B3 AlAs, +1% [111] uniaxial strain | PET-OMat-S (machine-learned potential) | volume 23.7 Å³/atom [experiment: unstrained AlAs (F-43m): volume = 22.67 Å³/atom (diffraction)]
L1₁-ordered PtCu, pressure: 3 GPa | r²SCAN | volume 13.5 Å³/atom
HfNbC2 [P4/nmm], 2 + 2 superlattice | PET-OMAD-S (machine-learned potential) | volume 11.6 Å³/atom
WMoCSi [P3m1, No. 156] | r²SCAN | volume 12.5 Å³/atom
PtS [P42/mmc], -1.5% uniaxial strain along [001] | LDA | volume 18.0 Å³/atom [experiment: unstrained PtS (P42/mmc): volume = 18.36 Å³/atom (diffraction)]
zinc-blende ZnSe [F-43m], +1% uniaxial strain along [001] | WC | volume 22.3 Å³/atom [experiment: unstrained ZnSe (F-43m): volume = 22.76 Å³/atom (diffraction)]
Rb₄Cl₃F [Pm3̄m, No. 221] | PBEsol | volume 32.6 Å³/atom
rock-salt RbBr [Fm-3m] | PET-OMAD-S (machine-learned potential) | volume 40.1 Å³/atom [experiment: volume = 40.65 Å³/atom (diffraction)]
VNbCO [P3m1, No. 156] | PBE | volume 10.3 Å³/atom
AlB2-type TiB2 [P6/mmm] | PBEsol | volume 8.4 Å³/atom [experiment: volume = 8.59 Å³/atom (diffraction)]
γ-TiAl [P4/mmm], +1.5% biaxial strain in the (001) plane | r²SCAN | volume 16.3 Å³/atom
B₂NAs [P4̄m2, No. 115], pressure: 6 GPa | revTPSS | volume 9.3 Å³/atom